Calculated properties

nitronium hexafluorobromate (space group R3̄, no. 148) / HSE06 / calculated band gap 3.94 eV
Na4P2S6 (space group C2/m) / HSE06 / calculated band gap 3.86 eV
ReGa₃ (space group P6₃/m, no. 176) / PBE / calculated band gap 0.00 eV
Tl2HgSnSe4 (space group I-42m) / r²SCAN+rVV10 / calculated band gap 0.82 eV; vs expt.: band gap 1.26 eV
ReSiP (space group I4mm, no. 107) / r2SCAN / calculated band gap 0.00 eV
BaCaCl8 (space group C2/m) / HSE06 / calculated band gap 4.20 eV
Li₂MgH₄ (space group I4/mmm, no. 139) / HSE06 / calculated band gap 3.33 eV
NaRhPbH₆ (space group F4̄3m, no. 216) / DD-r²SCANH with spin-orbit coupling / calculated band gap 2.94 eV